Simulation summary

Formula & Space group & Case & Theory & Remark & Result & expt. \\
\hline
(100) Ni$_{3}$Fe surface & I4/mmm & film thickness 7.0 Å & PW91 & - & work function φ 4.5 eV & - \\
Ta2NbC3 & P-62m & (10-11) surface, 5.0 Å film & optB88-vdW & - & work function φ 5.0 eV & - \\
hcp Ir & P6$_{3}$/mmc & - & DFT-PBE & - & DOS within ~0.2 eV of E$_{F}$ 1.230 states/eV per atom & - \\
(11$\bar{2}$0) AsP surface & R3m & film thickness 21.8 Å & DFT-PBE & - & ionization potential (IP) 4.8 eV & - \\
(010) TiWAsP surface & Imm2 & film thickness 8.3 Å & PET-OMAD-S (machine-learned potential) & - & surface energy γ 2.3 J/m2 & - \\
In2AlGaAs3Sb & Pm & - & DFT-PBEsol & doubtful & Debye temperature from elastic constants 257.9 K & - \\
LiBeP & P4/nmm & - & PET-OMat-S (machine-learned potential) & - & atomic volume 13 Å3/atom & volume 13.15 Å³/atom (diffraction) \\
SnGeS$_{2}$Se$_{2}$ & Pm & - & PBE+D3(BJ) & - & enthalpy of formation -0.3 eV atom⁻¹ & - \\
RbAuS & - & (100) film, about 10 Å thick & DFT-PBE & - & calculated E$_{gap}$ 1.9 eV & - \\
GaAl & R-3m & (10-10) surface, 8.4 Å film & DFT-PBE & - & surface energy γ 0.6 J/m2 & - \\
(100) CuAl$_{6}$ surface & C2/m & film thickness 4.4 Å & DFT-PBE & - & surface energy γ 1.0 J/m2 & - \\
ordered Mg0.5Zn0.5S0.25Se0.25Te0.5 & Pm & - & DFT-PBEsol & - & average distance from Mg to its 4 nearest neighbors 2.630 angstrom; average distance from Zn to its 4 nearest neighbors 2.534 angstrom & - \\
RhCo$_{2}$ & Immm & - & MACE-MPA-0 (machine-learned potential) & - & shear modulus (VRH average) 104.0 GPa; E$_{Hill}$ 267.4 GPa & - \\
(100) HfTiSi$_{2}$ surface & Pmn2$_{1}$ & film thickness 3.7 Å & RPBE & doubtful: it includes the strain energy of another functional's geometry & surface energy γ 1.8 J/m2 & - \\
AgSb$_{2}$AlSe$_{5}$ & P3m1 & sheet, 2-layer-thick film & DFT (LDA) & - & DOS within ~0.2 eV of E$_{F}$ 0.218 states/eV per atom & - \\
TiSnS$_{2}$Se$_{2}$ & Cm & sheet, 2-layer-thick film & PBE+D3(BJ) & - & DOS(E$_{F}$) 0.200 states/eV per atom & - \\
Mg$_{4}$S$_{3}$Te & Pm & bromine atom occupying a tellurium lattice site (site 2 of 2), on 1 of 4 sublattice sites & PET-OMat-S (machine-learned potential) & - & substitution energy E$_{sub}$ -0.1 eV & - \\
SnPb$_{2}$Ge$_{3}$ & I$\bar{4}$m2 & neutral germanium-on-tin antisite, 30 atoms per supercell & DFT (LDA) & doubtful & DOS within ~0.4 eV of E$_{F}$ 0.163 states/eV per atom & - \\
3R-NbS$_{2}$ & R3m & sheet, 3-layer-thick film & DFT (LDA) & - & work function φ 6.4 eV & - \\
LaCI & C2/m & sheet, 2-layer-thick film & PBE+D3(BJ) & - & work function φ 4.6 eV & - \\
In$_{2}$AlGaN$_{4}$ & Pm & - & DFT-PBE & - & average distance from Ga to its 4 nearest neighbors 2.001 angstrom; average distance from Al to its 4 nearest neighbors 1.943 angstrom & - \\
In$_{4}$Ga$_{4}$Se$_{3}$STe$_{4}$ & - & sheet & DFT (LDA) & doubtful & ionization potential (IP) 5.6 eV & - \\
Zn2In2S5 & P63mc & sheet, 1 layer & PBE+D3(BJ) & - & calculated E$_{gap}$ 0.0 eV & bulk Zn2In2S5 (hexagonal, P63mc): optical gap 2.65 eV (77 K, from fundamental absorption edge) \\
YScSi$_{2}$O$_{7}$ & C2 & gallium atom occupying a silicon lattice site, on 1 of 6 sublattice sites & r²SCAN+D3(BJ) & doubtful: it includes the strain energy of another functional's geometry & substitution energy E$_{sub}$ 6.0 eV & - \\
Hf$_{2}$ZrSe$_{6}$ & - & sheet & DFT-PBE & - & ionization potential (IP) 5.5 eV & - \\
Sn2Ge5Si & Pm & - & AM05 & - & enthalpy of formation 0.1 eV atom⁻¹ & - \\
Mg$_{3}$SbAs & Cmme & - & DFT (r2SCAN) & - & crystal density 3.446 g/cm3; nearest-neighbor distance averaged over all atoms 2.712 angstrom; lattice parameter a 8.760 angstrom; lattice constant b 9.302 angstrom; cell length c 6.378 angstrom; average distance from As to its 6 nearest neighbors 2.687 angstrom & - \\
Mg$_{2}$SnSiO$_{6}$ & R3 & - & DFT-PBEsol & - & enthalpy of formation -2.5 eV atom⁻¹ & - \\
SnPtS2Se2 & Pm & - & PBE+D3(BJ) & doubtful & relative permittivity ε$_{r}$ (electronic contribution, averaged over directions) 16.70; n$_{∞}$ (orientational average) 4.087 & - \\
As$_{2}$Te$_{3}$ & C2/m & phosphorus atom occupying a tellurium lattice site (site 2 of 3), on 1 of 18 sublattice sites & DFT (LDA) & doubtful & substitution energy E$_{sub}$ 0.8 eV & - \\
orthorhombic WP & - & neutral hydrogen interstitial, 32 atoms per supercell & DFT (r2SCAN) & - & DOS within ~0.4 eV of E$_{F}$ 0.430 states/eV per atom & - \\
Ag4I3Br & Pm-3m & - & SevenNet-0 (machine-learned potential) & - & bulk modulus 38 GPa & - \\